| crystal | space group | functional | longitudinal sound speed of a polycrystal [km/s] | shear sound speed of a polycrystal [km/s] | Debye temperature from the elastic constants [K] | measured |
|---|---|---|---|---|---|---|
| MoNaO2 | R-3m, rhombohedral | r2SCAN+U, from the elastic constants | 5.88 | 3.29 | 478 | - |
| Co4LuP3 | P4/mmm, tetragonal | PBE, from the elastic constants | 6.21 | 3.53 | 502 | - |
| VLuB4 | Cmmm, orthorhombic | r2SCAN, from the elastic constants | 8.03 | 5.20 | 797 | - |
| NaAgBi2Te4 | P2/m | r2SCAN+rVV10, from the elastic constants | 3.11 | 1.65 | 174 | - |
| ordered Hg0.8Cd0.2O | C2, monoclinic | r2SCAN+rVV10, from the elastic constants | 2.80 | 1.36 | 180 | - |
| KAg2VS4 | I-42m | r2SCAN+rVV10, from the elastic constants | 3.85 | 1.73 | 200 | - |
| CsPbSb | Imm2 | r2SCAN+rVV10, from the elastic constants | 2.01 | 1.17 | 112 | - |
| SrP2O4F4 | C2/c, monoclinic | r2SCAN+rVV10, from the elastic constants | 5.57 | 3.08 | 438 | - |
| CdPoO3 | Cc, monoclinic | PBEsol, from the elastic constants | 3.52 | 1.36 | 168 | - |
| monoclinic Y2O3 | C2/m | r2SCAN, from the elastic constants | 6.73 | 3.57 | 490 | Y2O3 (Ia-3): longitudinal speed of sound 6.931 km/s (polycrystal, 99.7% dense, ultrasonic), transverse speed of sound 3.67 km/s (polycrystal, 99.99% dense, ultrasonic pulse-echo); Y2O3 (bixbyite, Ia-3): Debye temperature 460 K |
| GaBaKTe5 | I4/mcm, tetragonal | r2SCAN+rVV10, from the elastic constants | 3.03 | 1.71 | 174 | - |
| Pd2RhH5 | I-4m2, tetragonal | r2SCAN, from the elastic constants | 4.93 | 1.93 | 330 | - |
| calcite-type aluminium orthoborate | - | PBEsol, from the elastic constants | 10.62 | 6.29 | 1028 | - |
| FrCsSe2 | Imm2 | r2SCAN, from the elastic constants | 1.88 | 0.82 | 72 | - |
| CsFeGeO4 | Cc | r2SCAN, from the elastic constants | 3.91 | 2.07 | 259 | - |
| wurtzite-derived BeCN2 | - | r2SCAN, from the elastic constants | 14.93 | 9.66 | 1720 | - |